DFT results

| crystal | symmetry | functional | result | observed |
|---|---|---|---|---|
| Br3 Ge1 In1 | R3c | r2SCAN+rVV10 | cell volume per atom 33.2 Å3/atom | - |
| Cr1 Rb1 S4 Sn1 | Pm | r2SCAN+rVV10, averaged at 300 K | average effective mass of holes 1.28 m₀ | - |
| Br2 O1 Th1 | P2_1/m | r²SCAN | enthalpy of formation -2.86 eV atom⁻¹ | Br2 O1 Th1 (phase not stated): formation enthalpy = -1130 kJ/mol (298 K) |
| Ac2 Ni1 Pd1 | Pmma | r²SCAN | net magnetization 0.00 μ_B/atom | - |
| K2 Te2 Zn1 | Ibam | r2SCAN+rVV10 | lowest zone-center optical phonon frequency 50 cm⁻¹; highest phonon frequency at Γ with the non-analytical term correction 190 cm⁻¹ | - |
| PbTeO3 (lead tellurite) | P2_1/c | r2SCAN+rVV10 | cell volume per atom 17.2 Å3/atom | PbTeO3 (C2/c): volume = 17.46 Å³/atom (295 K, diffraction) |
| H1 I1 Si2 | P3m1 | r2SCAN+rVV10, averaged at 300 K | average effective mass of holes 1.00 m₀ | - |
| GaCl3 (gallium trichloride) | C2/m | r2SCAN+D4 | ρ 2.51 g cm⁻³; formation energy ΔE_cp relative to the most competing phases -154 meV per atom | GaCl3 (phase not stated): density = 2.47 g/cm³ (298 K) |
| Se4 Ti5 | I4/m | r²SCAN | cell volume per atom 18.2 Å3/atom | - |
| Ga1 O6 Sb1 Th1 | P312 | BEEF-vdW | calculated E_gap 3.40 eV | - |
| RbKWO4 | C2/m | r²SCAN | high-frequency dielectric constant 2.54; lowest zone-center optical phonon frequency 39 cm⁻¹; highest phonon frequency at Γ with the non-analytical term correction 939 cm⁻¹ | - |
| Mg2 P2 Se6 | P2_1/c | r2SCAN+rVV10 | cell volume per atom 22.8 Å3/atom | Mg2 P2 Se6 (R-3): volume = 23.91 Å³/atom (diffraction) |